DFT results

When LaNb2Al4 (I4/mmm) is calculated with WC, the theoretical band gap is 0.00 eV. We ran PBEsol on CsCdAs3O6 (R3) and found that its theoretical band gap is 2.49 eV. When C2F6Zn (P21/c) (at 2 GPa) is calculated with HSE06+D3, the theoretical band gap is 7.55 eV. When CmPt2 (Fd-3m) (at 6 GPa) is calculated with PBEsol, the theoretical band gap is 0.00 eV. We ran HSE06 on In2Al2SbAs3 (Cmmm) and found that its theoretical band gap is 0.00 eV. We ran SOGGA on BaCrF6 (R-3m) (spins alternating (0001) planes) and found that its theoretical band gap is 0.00 eV. When zinc diphosphide (Pna21) (at 10 GPa) is calculated with HLE17, the theoretical band gap is 2.10 eV. In experiments on ZnP2 (P41212) at ambient pressure, the band gap is 2.14 eV (300 K, indirect absorption edge). We ran HSE12s on Hf4InBi (Cmmm) and found that its theoretical band gap is 0.00 eV. When calcium orthovanadate (C2/m) (-0.75% uniaxial strain along [010]) is calculated with HSE06, the theoretical band gap is 5.06 eV. Experimentally, unstrained Ca3V2O8 (R3c) has an optical gap of 3.5 eV (fundamental absorption boundary, optical absorption). When NiAs-type magnesium telluride (+3% biaxial strain in the (0001) plane) is calculated with HSE06, the theoretical band gap is 1.25 eV. When unstrained MgTe (phase not stated) is measured, the band gap is 3.49 eV. We ran HSE12+SOC on La8P4Se2S (C2/m) (-0.8% uniaxial strain along [010]) and found that its theoretical band gap is 0.00 eV. We ran PBEsol on BaSrRhSn (R3m) and found that its theoretical band gap is 0.00 eV.